Pb2MoO5 in C2/m by r2SCAN => formation energy per atom -1.80 eV atom⁻¹ [experiment: formation enthalpy = -1274 kJ/mol (298.15 K, solution calorimetry)]
Pd₈Pt₁₁Zn₅ in P4/mmm, #123 by a learned potential, harmonic, on a structure that the potential relaxed and DFT didn't => wavenumber of the lowest-lying q = 0 optical phonon computed with an ML potential (negative for an unstable mode) 62 cm⁻¹, highest zone-centre mode wavenumber from an ML force field neglecting LO/TO splitting 233 cm⁻¹, minimum phonon frequency over cell-doubling q-points with a machine-learned interatomic potential (negative values denote imaginary frequencies) 34 cm⁻¹, largest imaginary phonon frequency from a machine-learning potential (given as negative, 0 if none) 0 cm⁻¹, phonon ω_max (MLIP) 236 cm⁻¹, average vibrational frequency calculated with a machine-learned force field 140 cm⁻¹
NaBaAg in P6̄m2, #187 by r2SCAN => calculated bandgap energy 0.00 eV
α-trigermanium tetranitride by r2SCAN => ρ 5.24 g/cm³, energy above the convex hull of competing phases -155 meV per atom, energy of cohesion 4.56 eV atom⁻¹ [experiment: density = 5.25 g/cm³ (α)]
LiMgSi in P6̄2m, #189 by a learned potential, harmonic, on a structure that the potential relaxed and DFT didn't => wavenumber of the lowest-lying q = 0 optical phonon computed with an ML potential (negative for an unstable mode) 116 cm⁻¹, highest zone-centre mode wavenumber from an ML force field neglecting LO/TO splitting 404 cm⁻¹, minimum phonon frequency over cell-doubling q-points with a machine-learned interatomic potential (negative values denote imaginary frequencies) -242 cm⁻¹, largest imaginary phonon frequency from a machine-learning potential (given as negative, 0 if none) -242 cm⁻¹, phonon ω_max (MLIP) 416 cm⁻¹
LiCaPdH₃ in P6₃/m, #176 by r2SCAN => formation energy per atom -0.47 eV atom⁻¹
La₂SI in R3̄m, #166 by PBEsol => ω_log 10.4 meV, London penetration depth λL in the clean limit 61 nm, intrinsic coherence length ξ0 454 nm, spread of SC gap Δ(k) over the FS 57 %, λ⟨ω²⟩ 103 meV²
P₂S in Ama2, #40, temperature: 300 by Boltzmann equation in PET-MAD, on a structure that the potential relaxed and DFT didn't => orientationally averaged κph at T = 300 K from the BTE with MLIP force constants 6.63 W/mK, MLIP-BTE lattice thermal conductivity κL in the best-conducting direction at 300 K 10.37 W/mK, lattice thermal conductivity along the least conductive direction at 300 K (BTE, machine-learned potential) 3.88 W/mK, lattice thermal conductivity anisotropy ratio κ_max/κ_min at 300 K (BTE, machine-learned potential) 2.67, direction-averaged LTC in the isotopically pure limit at 300 K (MLP-based phonon BTE) 6.66 W/mK, phonon ⟨Γ/ω⟩ at 300 K (MLIP, BTE) 1.3 %